vdW-DF-cx predicts that Sm2Ti2O5S2 (I4/mmm) has an a of 3.809 Å and a c lattice constant of 22.921 Å. Measurements on it find a = 3.819, c = 22.964 Å (diffraction).

r²SCANh gives chalcopyrite LiGaTe2 (I-42d) an a of 6.370 Å and a c lattice constant of 11.804 Å. As measured, it has a = 6.338, c = 11.701 Å (chalcopyrite, 300 K, powder XRD).

revTPSS gives face-centered cubic aluminum an a of 4.006 Å. Measurements on it find a = 4.05 Å.

HSEsol gives α-tellurium dioxide (P41212) an a of 4.785 Å and a c lattice constant of 7.562 Å. As measured, it has a = 4.79 Å (α (paratellurite), single crystal).

DFT (PBEsol) gives orthorhombic silicon disulfide an a of 5.998 Å, a b-axis lattice constant of 9.434 Å and a c lattice constant of 5.547 Å. As measured, it has a = 5.564 Å (structure determination, on the paper's own axes).

r²SCAN-L gives Na2CdGe2S6 (Cc) an a of 7.298 Å, a b-axis lattice constant of 12.667 Å, a c lattice constant of 11.633 Å and an angle β between lattice vectors a and c of 98.53 °.

RPBE predicts that calcium titanium silicate (C2/c) has an a of 6.758 Å, a b-axis lattice constant of 8.826 Å, a c lattice constant of 7.197 Å and an angle β between lattice vectors a and c of 114.28 °.

DFT (r2SCAN) gives CrB-type ZrPt an a of 3.442 Å, a b-axis lattice constant of 10.399 Å and a c lattice constant of 4.279 Å.

PBE0 predicts that Pr2Te4O11 (C2/c) has an a of 12.736 Å, a b-axis lattice constant of 5.294 Å, a c lattice constant of 16.562 Å and an angle β between lattice vectors a and c of 104.53 °.

hybrid DFT (HSE06) predicts that SrBi2Nb2O9 (Cmc21) has an a of 25.106 Å, a b-axis lattice constant of 5.568 Å and a c lattice constant of 5.621 Å. Measurements on it find a = 25, b = 5.506, c = 5.506 Å (diffraction, on the paper's own axes).

revPBE predicts that Cs2ZnGe3Se8 (P212121) (remark: it relaxed far from the starting structure) has an a of 7.852 Å, a b-axis lattice constant of 14.895 Å and a c lattice constant of 18.285 Å. In experiments on it, a = 7.576, b = 12.619, c = 17.654 Å (293 K, diffraction, on the paper's own axes).

r²SCAN0 predicts that NaSb (P21/c) has an a of 6.786 Å, a b-axis lattice constant of 6.298 Å, a c lattice constant of 12.450 Å and an angle β between lattice vectors a and c of 117.49 °. In experiments on it, a = 6.8, b = 6.34, c = 12.48 Å (experimental cell quoted from Crystal Structures 1, on the paper's own axes).

MS2 gives hexagonal vanadium diboride an a of 2.973 Å and a c lattice constant of 3.029 Å. Measurements on it find a = 3.001, c = 3.061 Å (AlB2 type).

DFT-LDA predicts that α-potassium bifluoride (I4/mcm) has an a of 5.461 Å and a c lattice constant of 6.513 Å. In experiments on it, a = 5.681, c = 6.824 Å (tetragonal).

vdW-DF3-opt2 gives B2 NiAl (Pm-3m) an a of 2.876 Å. In experiments on it, a = 2.86 Å (CsCl type).

SCAN predicts that orthorhombic perovskite sodium manganese trifluoride has an a of 5.722 Å, a b-axis lattice constant of 7.899 Å and a c lattice constant of 5.467 Å. As measured, NaMnF3 (Pnma) has a = 5.747, b = 8.004, c = 5.548 Å (diffraction, on the paper's own axes).

DFT (PBEsol) predicts that alpha-SnO (P4/nmm) has an a of 3.806 Å and a c lattice constant of 4.751 Å. Experiment gives SnO (P4/nmm) a = 3.849, c = 4.894 Å (296 K, diffraction).

PBE+D3 predicts that Pb4V2O4(Se2O5)(SeO3)4 (Fdd2) (remark: D3 may have made this false) has an a of 12.390 Å, a b-axis lattice constant of 25.184 Å and a c lattice constant of 13.118 Å. In experiments on it, a = 12.215, b = 25.029 Å (single crystal, 296 K, single-crystal X-ray diffraction, on the paper's own axes).

revTPSS predicts that L12 Zr3Al has an a of 4.348 Å. In experiments on it, a = 4.392 Å (diffraction).

HSEsol gives NZP-type RbTi2(PO4)3 an a of 8.289 Å and a c lattice constant of 23.397 Å. When it is measured, a = 8.35, c = 23.43 Å (rhombohedral).

vdW-DF2 predicts that PbCu2O2 (C2/c) has an a of 8.542 Å, a b-axis lattice constant of 8.820 Å, a c lattice constant of 6.200 Å and an angle β between lattice vectors a and c of 131.67 °. As measured, it has a = 8.223, b = 8.289, c = 6.015 Å (diffraction, on the paper's own axes).

PBE0 predicts that spinel cadmium ferrite (Fd-3m) has an a of 8.710 Å. As measured, it has a = 8.709 Å (powder, diffraction).

revPBE gives LaSbS2Br2 (P21/c) (remark: it relaxed far from the starting structure) an a of 8.801 Å, a b-axis lattice constant of 9.457 Å, a c lattice constant of 22.711 Å and an angle β between lattice vectors a and c of 103.93 °.

r²SCAN0 gives zirconium triselenide (P21/m) an a of 5.483 Å, a b-axis lattice constant of 3.765 Å, a c lattice constant of 9.731 Å and an angle β between lattice vectors a and c of 97.71 °. Experiment gives it a = 5.415, b = 3.753 Å (monoclinic quasi-1D ZrSe3, 300 K, powder XRD, on the paper's own axes).

DFT-LDA gives olivine-type Cd2GeO4 (Pnma) an a of 11.013 Å, a b-axis lattice constant of 6.489 Å and a c lattice constant of 5.160 Å. In experiments on it, a = 11.12, b = 6.57, c = 5.19 Å (diffraction, on the paper's own axes).

DFT-LDA gives PbO-type iron telluride an a of 3.660 Å and a c lattice constant of 6.062 Å. In experiments on FeTe (P4/nmm), a = 3.821, c = 6.285 Å (300 K, powder XRD).

rVV10 gives BaV2O5(SeO3) (Pnma) an a of 13.940 Å, a b-axis lattice constant of 5.445 Å and a c lattice constant of 9.037 Å. Measurements on it find a = 13.929, b = 5.379, c = 8.985 Å (296 K, diffraction, on the paper's own axes).

LAK predicts that AlB2-type zirconium diboride (P6/mmm) has an a of 3.184 Å and a c lattice constant of 3.576 Å. As measured, it has a = 3.17, c = 3.53 Å.

r²SCANh gives EuIrGe3 (I4mm) an a of 4.433 Å and a c lattice constant of 10.005 Å. In experiments on it, a = 4.43, c = 10.041 Å (tetragonal BaNiSn3-type, powder XRD).

hybrid DFT (HSE06) predicts that Ba2B10O17 (P-1) (remark: it relaxed far from the starting structure) has an a of 6.745 Å, a b-axis lattice constant of 10.051 Å, a c lattice constant of 10.190 Å, an interaxial angle alpha of 75.29 °, an angle β between lattice vectors a and c of 82.51 ° and an interaxial angle gamma of 72.30 °.

r²SCAN+D3 gives TlInP2Se6 (P-1) (remark: D3 may have made this false) an a of 6.473 Å, a b-axis lattice constant of 7.602 Å, a c lattice constant of 12.193 Å, an interaxial angle alpha of 100.64 °, an angle β between lattice vectors a and c of 93.59 ° and an interaxial angle gamma of 113.27 °.

DFT (PBEsol) predicts that Ba2GdInTe5 (Cmc21) has an a of 4.527 Å, a b-axis lattice constant of 20.032 Å and a c lattice constant of 13.927 Å. Experiment gives it a = 4.501, b = 20.064, c = 14.078 Å (153 K, diffraction, on the paper's own axes).